{"compound": "Nb4Ti3BaO17", "space_group": "#63", "method": "r²SCANh", "formation energy [eV per atom]": -3.14}
{"compound": "Ni2Sc5Sb", "space_group": "#140", "method": "r2SCAN meta-GGA", "remark": "the magnetic order is undecided", "largest atomic moment [μB]": 0.09, "magnetisation [T]": 0.03, "size of the spin polarisation at Fermi level [%]": 19}
{"compound": "Bi2Sr2O2Te3", "space_group": "#12", "method": "Boltzmann equation in r²SCAN+rVV10", "share of the lattice thermal conductivity that is tunnelling between modes at 300 K by the Boltzmann equation in r2SCAN [%]": 6.85, "ratio of the best direction's lattice thermal conductivity to the worst's at 300 K by the Boltzmann equation in r2SCAN": 2.98, "lattice thermal conductivity in r2SCAN with dispersion forces at 300 K in the worst direction [W/(m K)]": 0.83, "mean width of the phonons, as a share of their frequency, in r2SCAN with dispersion forces at 300 K [%]": 1.9, "mean lattice thermal conductivity at 300 K by the Boltzmann equation in r2SCAN [W/(m K)]": 1.58}
{"compound": "CaGe2O5", "space_group": "Pbam", "method": "r2SCAN meta-GGA", "formation energy [eV per atom]": -2.29}
{"compound": "Bi2Ba5O2", "space_group": "#46", "method": "a fit to the RPA's screening (on r²SCAN's bands)", "inverse range of the screening [Å⁻¹]": 1.12}
{"compound": "Cd5Ca2", "space_group": "#72", "method": "r2SCAN meta-GGA", "theoretical band gap [eV]": 0.00}
{"compound": "calcium gallate", "space_group": "#4", "system": "gap: G0W0", "method": "derived from HSE06, and from the Bethe-Salpeter equation (on r²SCAN's bands, from G0W0's gap), with any spin-orbit correction", "photon energy of the first bright exciton, with its try's spin-orbit shift [eV]": 5.23}
{"compound": "Pd12TaY3", "space_group": "#123", "method": "r2SCAN meta-GGA", "magnetic moment [μB per atom]": 0.00}
{"compound": "SnGa3Sr2", "space_group": "#69", "system": "(011) facet", "method": "r2SCAN meta-GGA", "surface energy [J/m²]": 0.87}
{"compound": "LaSF", "space_group": "P4/nmm", "method": "r²SCAN+rVV10", "volume [Å³ per atom]": 18.9, "experiment": "volume = 18.96 Å³/atom (diffraction)"}
{"compound": "AlGa3Mg3", "space_group": "#44", "system": "(017) facet", "method": "r2SCAN meta-GGA", "surface energy [J/m²]": 0.72}
{"compound": "MgV4O10", "space_group": "P-1", "method": "r²SCAN+U", "shear modulus [GPa]": 51, "Young's modulus [GPa]": 125}